DFT results

hexagonal VP (vanadium phosphide) (No. 194) was studied in r2SCAN+rVV10, where its enthalpy of formation equals -0.79 eV/atom.
monoclinic InVO3 (No. 5) was studied in r2SCAN+U, where its enthalpy of formation equals -2.20 eV/atom.
hexagonal CuBi (No. 176) was studied in optB86b-vdW, where its enthalpy of formation equals 0.14 eV/atom.
hexagonal Ti2MoMn2AlC4 (No. 187) was studied in r2SCAN, where its enthalpy of formation equals -0.50 eV/atom.
Within r2SCAN+rVV10, monoclinic Hf3S5 (No. 12) is found to have an enthalpy of formation of -1.79 eV/atom.
Within r2SCAN, triclinic PdHf2O5 (No. 2) is found to have an enthalpy of formation of -2.91 eV/atom.
orthorhombic CaSc2Ni (No. 62) was studied in r2SCAN, where its enthalpy of formation equals -0.08 eV/atom.
Within r2SCAN, monoclinic Ca4HfAs4 (No. 14) is found to have an enthalpy of formation of -1.30 eV/atom.
Within r2SCAN+rVV10, triclinic Au2WSiTe5 (No. 2) is found to have an enthalpy of formation of -0.04 eV/atom.
orthorhombic In3P2 (No. 36) was studied in r2SCAN+rVV10, where its enthalpy of formation equals -0.27 eV/atom.
orthorhombic BPN2 (No. 31) was studied in r2SCAN, where its enthalpy of formation equals -0.64 eV/atom.
Within PBEsol, orthorhombic WAsBr (No. 62) is found to have an enthalpy of formation of -0.10 eV/atom.
SrRu2Te5 (Pca21) was studied in r2SCAN, where its enthalpy of formation equals -0.66 eV/atom.
monoclinic Si4Se9 (No. 4) was studied in r2SCAN+rVV10, where its enthalpy of formation equals -0.42 eV/atom.
triclinic CdMn2UO6 (No. 2) was studied in r2SCAN+U, where its enthalpy of formation equals -2.44 eV/atom.
Within r2SCAN+U, orthorhombic Fe2O3 (iron(III) oxide) (No. 33) is found to have an enthalpy of formation of -1.67 eV/atom. Experimentally, it has a formation enthalpy of -797.9 kJ/mol (acid solution calorimetry).